Calculated properties

* rock-salt barium telluride [Fm-3m], under uniaxial strain of +3.6% in the [001] direction, other dimensions fixed: rSCAN theoretical minimum direct energy gap 2.208 eV
* LaRhO3 [R-3c], on the lattice of LaCoO3: HSEsol theoretical minimum direct energy gap 2.256 eV; vs measured: unstrained LaRhO3 (Pnma): band gap 1.6 eV
* ordered Sn0.25Si0.25Ge0.5 [P-4m2]: HSEsol theoretical minimum direct energy gap 0.365 eV
* CdZn2S3 [R3], (0001) plane strained biaxially by +2%: HSE06@PBE theoretical minimum direct energy gap 2.570 eV
* Mo2SSe2Te [P3m1], at 8 GPa: rSCAN theoretical minimum direct energy gap 1.161 eV
* LaCu2InO4 [C2/m], (001) plane strained biaxially by +2%: HSE03 theoretical minimum direct energy gap 1.967 eV
* ordered In0.5Ga0.5P [P3m1], (0001) plane strained biaxially by -1.2%: r²SCAN theoretical minimum direct energy gap 1.119 eV; vs measured: unstrained In0.5Ga0.5P (alloy, F-43m): band gap 1.98 eV
* spinel CdIn2O4 [Fd-3m], +0.75% biaxial strain in the (001) plane: PBEsol theoretical minimum direct energy gap 1.014 eV
* SrMg2N2 [P-3m1]: GW (G0W0@PBE) theoretical minimum direct energy gap 2.580 eV
* magnesium indium oxide [Fd-3m], in the unit cell of CdIn2O4: HSE06@PBE theoretical minimum direct energy gap 2.985 eV
* BiSb3SeTe5 [R3m]: vdW-DF-cx (remark: doubtful: the gap is so narrow that the bands may be crossed or inverted) theoretical minimum direct energy gap 0.017 eV
* Zn3InAlO6 [R3m]: LDA theoretical minimum direct energy gap 1.417 eV
* calcium hydride [P42/mnm], at p = 16 GPa: HSE06@PBE theoretical minimum direct energy gap 2.590 eV
* SnSi5Ge6 [C2]: r²SCAN theoretical minimum direct energy gap 0.774 eV
* Hg3Zn3S5Se [P3m1], -2% biaxial strain in the (0001) plane: LAK (remark: doubtful: the gap is so narrow that the bands may be crossed or inverted) theoretical minimum direct energy gap 0.139 eV
* HfSSe [R3m]: PBEsol (remark: doubtful: the gap is so narrow that the bands may be crossed or inverted) theoretical minimum direct energy gap 0.099 eV
* MgCdS2 [R-3m], at 12 GPa: r²SCAN theoretical minimum direct energy gap 2.277 eV
* silica [P6522], +0.75% [0001] uniaxial strain: PBEsol theoretical minimum direct energy gap 5.878 eV; vs measured: unstrained SiO2 (P42/mnm): optical gap 8.75 eV (single crystal, 290 K, optical absorption threshold)
* Cd3Hg2S3Se2 [R3m]: HSE06+D3(BJ) theoretical minimum direct energy gap 0.623 eV
* B2NP [R3m], (11-20) plane strained biaxially by +0.8%: PBE (remark: doubtful: the gap is so narrow that the bands may be crossed or inverted) theoretical minimum direct energy gap 1.224 eV
* CdZnNb2S7 [C2]: PBE theoretical minimum direct energy gap 0.691 eV
* Pb6SnS7 [R-3]: HSE03 theoretical minimum direct energy gap 0.368 eV
* ordered PbSe0.5Te0.5 [R-3m]: revPBE theoretical minimum direct energy gap 0.546 eV; vs measured: PbSe0.5Te0.5 (alloy, Fm-3m): band gap 0.3 eV (300 K, optical gap)
* WAlCrN3 [R32]: PBEsol (remark: doubtful: the gap is so narrow that the bands may be crossed or inverted) theoretical minimum direct energy gap 0.284 eV
* Mg3ZnO4 [Pm-3m]: PBE0 theoretical minimum direct energy gap 5.656 eV
* Sc2O3 [P6/mmm]: PBEsol theoretical minimum direct energy gap 1.739 eV; vs measured: Sc2O3 (Ia-3): band gap 5.7 eV
* CuAu-ordered GaP0.5As0.5, (100) plane strained biaxially by -1%: GW (G0W0@PBE) theoretical minimum direct energy gap 1.605 eV; vs measured: GaP0.5As0.5 (alloy, F-43m): smallest direct gap 2.04 eV (polycrystal, 1e+17 carriers per cm³, 300 K, electroreflectance)
* CdMg3S2Se2 [Cmm2], +1.5% biaxial strain in the (001) plane, other dimensions held: HSE06@PBE theoretical minimum direct energy gap 3.038 eV
* silicon diselenide [Ibam], +1.5% biaxial (100) strain at constant perpendicular cell length: LDA theoretical minimum direct energy gap 1.590 eV
* HfSi4C5 [I-4]: revPBE+SOC theoretical minimum direct energy gap 1.991 eV
* Sc2BiAlO6 [R3]: PBEsol0 theoretical minimum direct energy gap 4.364 eV
* ordered Si0.5Ge0.5 [Imm2]: PBE0 theoretical minimum direct energy gap 1.682 eV